Computed values

| formula | symmetry | system | measured | functional | remark | result |
|---|---|---|---|---|---|---|
| V₅Ru₂Fe(100) slab | #139 | 4.1 Å thick layer | - | PBEsol | - | work function 4.6 eV |
| Sr₂ScSbO₆ | #12 | tin substitutional on antimony, 1-in-4 replacement | - | r²SCAN+D3(BJ) | - | substitution energy 2.0 eV |
| Zr₆AuAg | #200 | zinc substitutional on silver, 1-in-4 replacement | - | PBEsol | - | density of states within about 0.4 eV of the Fermi level 1.074 states/eV per atom |
| KAuCl2 | P63/mmc | (11-20) surface, 7.4 Å film | - | PBEsol | - | surface energy 0.1 J/m² |
| HfPt₂S₃Se₃ | #156 | bismuth substitutional on selenium (site 2 of 3), 1-in-12 replacement | - | HSE06+D3(BJ) | - | calculated gap between filled and empty levels 0.000 eV |
| Ir₄Rh₆Ni₃Pt | #1 | - | - | r2SCAN | - | density 15.60 g/cm³; mean distance to the nearest neighbour 2.615 Å; lattice constant a 4.616 Å; lattice constant b 7.040 Å; lattice constant c 7.047 Å; mean distance from Pt to its 12 nearest neighbours 2.692 Å |
| CsMg₄As₃ | #123 | germanium substitutional on arsenic (8-fold site), 1-in-12 replacement | - | r2SCAN | - | substitution energy 2.0 eV |
| Y₃N₂ | #166 | neutral carbon at an interstitial site, supercell size: 35 atoms, chemical potential limit: N-rich | - | LDA | doubtful: it includes the strain energy of another functional's geometry | defect formation energy -0.4 eV |
| Mg₃Y₃Au₂Cu | #189 | - | - | HSE06 | - | calculated band gap 0.0 eV |
| HfMnIr2 | Fm-3m | neutral Hf vacancy, 32-atom cell | - | PBEsol+DMFT | - | largest lasting moment of a d shell in the paramagnet 4.008 μB; largest instantaneous moment of a d shell 4.105 μB |
| RuNi₆Cu | #123 | neutral copper-on-ruthenium antisite defect, 32 atoms per supercell | - | r2SCAN | - | density of states within about 0.4 eV of the Fermi level 1.014 states/eV per atom; spin polarisation near the Fermi level -43.35 %; largest spin moment on one atom 1.614 μB |
| La₆NiSn₂ | #225 | - | - | r2SCAN | - | density of states within about 0.4 eV of the Fermi level 1.000 states/eV per atom |
| Sr3Rh8B6 | Fmmm | neutral Rh vacancy (site 1 of 3), 34-atom cell | - | HSE06 | - | density of states within about 0.4 eV of the Fermi level 0.222 states/eV per atom |
| LaPtPdIn(101̄0) slab | #186 | 4.0 Å thick layer | - | r2SCAN | - | surface energy 1.3 J/m² |
| Hf2SnSSe5 | P3m1 | Zr substituting for Sn, 1 in 4 | - | r²SCAN+D3(BJ) | - | calculated widest gap near the Fermi level 0.266 eV; calculated gap between filled and empty levels 0.266 eV |
| Sn₂Te₂Se | #166 | - | - | rVV10 | - | density of states within about 0.2 eV of the Fermi level 0.510 states/eV per atom; shear modulus (Hill average) 7.57 GPa; Young's modulus (Hill average) 21.30 GPa; elastic constant C11 60.71 GPa; elastic constant C12 29.71 GPa; elastic constant C13 29.59 GPa |
| double perovskite MgLa₂GeO₆ | - | platinum substitutional on germanium, 1-in-4 replacement | - | HSE06 | - | calculated widest gap near the Fermi level 5.070 eV; calculated gap between filled and empty levels 5.070 eV |
| calcium digermanide | #164 | strontium substitutional on calcium (7-fold site), 1-in-12 replacement | - | HSE06 | - | substitution energy 0.0 eV |
| A15 Mo₃Pt | #223 | - | - | HSE06 | - | density of states within about 0.4 eV of the Fermi level 0.797 states/eV per atom |
| SiO2 | P6322 | Mg substituting for Si, 8.33% Mg | - | r2SCAN | - | lattice constant a 5.098 Å; lattice constant c 8.711 Å; mean distance from the doped site to its 4 nearest neighbours 1.914 Å; change in volume per atom 4.234 % |
| Sr4Ca3Zn2 | C2/m | - | - | r2SCAN | - | energy of formation -0.1 eV per atom |
| Pt₅PdSe₁₂ | #12 | - | - | r²SCAN+rVV10+SOC | - | density of states within about 0.4 eV of the Fermi level 0.207 states/eV per atom |
| W₂TiMoS₈ | #156 | neutral hydrogen at an interstitial site, 48 atoms per supercell | - | HSEsol | - | density of states within about 0.4 eV of the Fermi level 0.100 states/eV per atom |
| α-divanadium pentoxide | - | arsenic substitutional on vanadium, with 25% arsenic | undoped V2O5 (orthorhombic alpha-V2O5, Pmmn): optical gap 2.47 eV (powder, UV-Vis absorption) | DD-RSH-CAM | - | calculated widest gap near the Fermi level 3.760 eV; calculated gap between filled and empty levels 3.760 eV |